DFT results

In experiments on PtS2 (P-3m1), the volume is 18.26 Å³/atom (diffraction). PtS2 (space group P-3m1) was studied in PBE+D3(BJ), where its mean atomic volume equals 17 A^3/atom.

Within GFN1-xTB (tight binding), orthorhombic AlB<sub>6</sub>N<sub>6</sub>Sb (space group Fmm2, no. 42) is found to have a density of states within about 0.4 eV of the Fermi energy of 0.083 states/eV per atom.

orthorhombic ordered In<sub>0.4</sub>Ga<sub>0.4</sub>Al<sub>0.2</sub>Sb (space group Imm2, no. 44) ((001) in-plane biaxial strain of -3%) was studied in PBE, where its mean atomic volume equals 31 A^3/atom.

As measured, MnB (Pnma) has a saturation moment per atom of 0.96 μB. FeB-type MnB (space group Pnma, no. 62) was studied in PBE, where its magnetic moment per atom equals 0.9 μB per atom.